Formula & Space group & System & Theory & Remark & Result & experimental value \\
\hline
phosphoric acid & No. 14 & - & LAK & - & a-axis lattice constant 5.640 Å; cell parameter along the b axis 4.781 Å; c-axis length 11.397 Å; ∠(a, c) 94.08 deg & - \\
CsDyZnTe3 & No. 63 & at the r2SCAN+rVV10 geometry & PBEsol-1/2 & 4f levels left out & calculated smallest direct gap 2.52 eV & band gap = 2.12 eV (orthorhombic, approximate) \\
distorted-rutile niobium dioxide & No. 88 & - & LDA & - & isotropic modulus of rigidity 82.7 GPa; aggregate Young's modulus 222 GPa; Poisson coefficient ν in the isotropic approximation 0.343; second-order elastic constant C11 355 GPa; second-order elastic constant C12 123 GPa; second-order elastic constant C13 194 GPa & shear modulus = 97.7 GPa (tetragonal, 298 K, Hill average from single-crystal constants, ultrasonic pulse), Poisson's ratio = 0.318 (tetragonal, 298 K, Hill average from single-crystal constants, ultrasonic pulse), C11 = 433 GPa (low-temperature phase (distorted rutile), at low temperature), C12 = 93 GPa (295 K, ultrasonic velocities), C13 = 171 GPa (low-temperature phase (distorted rutile), at low temperature) \\
chromium(III) oxide & No. 167 & - & vdW-DF-cx & - & E_form -2.08 eV atom⁻¹ & formation enthalpy = -2.3624 eV/atom (298 K) \\